DFT results

compound & symmetry & system & functional & remark & result & experimental value \\
\hline
Ti2AuCuSi4 & P-4m2 & - & r2SCAN & - & density of states within about 0.2 eV of the Fermi level 0.440 states/eV per atom & - \\
orthorhombic TiSiGe & F222, #22 & - & LDA & - & density of states within about 0.2 eV of the Fermi level 0.375 states/eV per atom & - \\
rhombohedral ordered IrGe0.25Si0.75 & R3, #146 & on the lattice of Co4GeSi3 & SCAN & doubtful & density of states within about 0.2 eV of the Fermi level 0.067 states/eV per atom & - \\
hexagonal aluminium phosphide (AlP) & P63/mmc, #194 & - & PBE & - & density of states within about 0.2 eV of the Fermi level 0.139 states/eV per atom; energy relative to the zinc blende structure 280.4 meV/atom & - \\
tetragonal Ta2NbC3 & I4/mmm, #139 & +3% shear strain between [100] and [001] & LDA & - & density of states within about 0.2 eV of the Fermi level 0.289 states/eV per atom & - \\
monoclinic InBNSb & Cm, #8 & - & optB86b-vdW & doubtful & density of states within about 0.2 eV of the Fermi level 0.179 states/eV per atom & - \\
orthorhombic copper dioxide (CuO2) & Cmcm, #63 & at 5 GPa & LDA & - & density of states within about 0.2 eV of the Fermi level 0.846 states/eV per atom & - \\
ZrNb2N3 & I4/mmm & - & PBEsol & - & density of states within about 0.2 eV of the Fermi level 0.406 states/eV per atom & - \\
tetragonal MnCo3 & P4/mmm, #123 & +2% biaxial strain in the (001) plane, other dimensions held & PBE & - & density of states within about 0.2 eV of the Fermi level 1.009 states/eV per atom; mean Fermi velocity 2.148 10⁵ m/s; spin polarisation near the Fermi level -64.44 %; largest spin moment on one atom 3.219 μB; energy relative to the unstrained cell 11.05 meV/atom; mean in-plane stress, positive in tension 7.278 GPa & unstrained Co0.75Mn0.25 (alloy, Fm-3m): ordered moment 0.6 μB (for Co, average moment) \\
tetragonal nickel(II) selenide (NiSe) & P42/mmc, #131 & -3% uniaxial strain along [001] & r2SCAN+SOC & doubtful: the average over energy may be far from the value at the Fermi level itself, and can even change the other way & density of states within about 0.2 eV of the Fermi level 0.215 states/eV per atom & - \\
NiAs-type PdBi & - & on the lattice of PdTe & r2SCAN & - & density of states within about 0.2 eV of the Fermi level 0.398 states/eV per atom; mean Fermi velocity 9.515 10⁵ m/s & - \\
orthorhombic ZrMoO6 & Pmm2, #25 & - & RPBE & - & density of states within about 0.2 eV of the Fermi level 0.968 states/eV per atom & - \\
orthorhombic Ti3NbSi2Ge2 & Pmmm, #47 & at 4 GPa & PBE & - & density of states within about 0.2 eV of the Fermi level 0.600 states/eV per atom & - \\
cubic Cu2AgSn & Fm-3m, #225 & +2.25% biaxial strain in the (001) plane, other dimensions held & r2SCAN & - & density of states within about 0.2 eV of the Fermi level 0.216 states/eV per atom; mean Fermi velocity 12.50 10⁵ m/s; energy relative to the unstrained cell 10.22 meV/atom; mean in-plane stress, positive in tension 4.599 GPa & - \\
trigonal MnMoH & P3m1, #156 & - & PBEsol & - & density of states within about 0.2 eV of the Fermi level 0.742 states/eV per atom; mean Fermi velocity 2.862 10⁵ m/s & - \\
trigonal Ru2NiGe2Si & P3m1, #156 & - & optB88-vdW & - & density of states within about 0.2 eV of the Fermi level 0.955 states/eV per atom & - \\
HfZrSe2Te2 & - & two-dimensional crystal, +2% uniaxial strain along a shortest lattice vector & PBE & - & density of states within about 0.2 eV of the Fermi level 0.144 states/eV per atom; energy relative to the unstrained cell 2.173 meV/atom; uniaxial stress, positive in tension 0.774 N/m & - \\
TbN & Fm-3m & +1.6% uniaxial strain along [111] & revTPSS & doubtful & density of states within about 0.2 eV of the Fermi level 0.629 states/eV per atom; spin polarisation near the Fermi level -86.00 % & - \\
monoclinic Hf2Ti2CN & Pm, #6 & - & PBEsol & - & density of states within about 0.2 eV of the Fermi level 0.562 states/eV per atom & - \\
orthorhombic AuCuSn8 & C222, #21 & - & optB88-vdW & doubtful & density of states within about 0.2 eV of the Fermi level 0.494 states/eV per atom & - \\
hexagonal BiVSe4 & P-6m2, #187 & - & MS2 & - & density of states within about 0.2 eV of the Fermi level 0.448 states/eV per atom; spin polarisation near the Fermi level 21.58 %; largest spin moment on one atom 1.201 μB & - \\
tetragonal Zn4ZrP2As2 & P4/mmm, #123 & +2% biaxial strain in the (001) plane & rev-vdW-DF2 & - & density of states within about 0.2 eV of the Fermi level 0.160 states/eV per atom & - \\
monoclinic ordered Ta0.25Nb0.75C & C2/m, #12 & - & PBEsol & - & density of states within about 0.2 eV of the Fermi level 0.354 states/eV per atom & - \\
CuPt-ordered GaAs0.5Sb0.5 & R3m, #160 & -2.25% biaxial strain in the (0001) plane, other dimensions held & LDA & - & density of states within about 0.2 eV of the Fermi level 0.018 states/eV per atom; energy relative to the unstrained cell 12.96 meV/atom; mean in-plane stress, positive in tension -3.908 GPa & - \\
tetragonal NbWO5 & I4mm, #107 & at 2 GPa & PBE & - & density of states within about 0.2 eV of the Fermi level 0.278 states/eV per atom & - \\
hexagonal HfFeGe & P-62m, #189 & -1% biaxial strain in the (10-10) plane & rev-vdW-DF2 & - & density of states within about 0.2 eV of the Fermi level 0.554 states/eV per atom & - \\
orthorhombic FeNiB & Fmmm, #69 & +3% uniaxial strain along [001], other dimensions held & PBEsol & - & density of states within about 0.2 eV of the Fermi level 0.836 states/eV per atom; spin polarisation near the Fermi level -4.68 %; largest spin moment on one atom 1.689 μB; uniaxial stress, positive in tension 12.09 GPa & - \\
orthorhombic CoNiGe2 & Pmn21, #31 & - & r2SCAN & - & density of states within about 0.2 eV of the Fermi level 0.320 states/eV per atom & - \\
PtHgPb4 & I422 & - & revPBE & - & density of states within about 0.2 eV of the Fermi level 0.411 states/eV per atom & - \\
orthorhombic Ge5C3 & Pmm2, #25 & - & PBEsol & - & density of states within about 0.2 eV of the Fermi level 0.110 states/eV per atom & - \\
tetragonal TiNb3Ru4 & P4/mmm, #123 & -3.6% biaxial strain in the (001) plane & PBE & - & density of states within about 0.2 eV of the Fermi level 1.026 states/eV per atom; energy relative to the unstrained cell 8.660 meV/atom; mean in-plane stress, positive in tension -2.384 GPa & - \\
ScBP2 & C2/m & - & PBEsol & - & density of states within about 0.2 eV of the Fermi level 0.280 states/eV per atom & - \\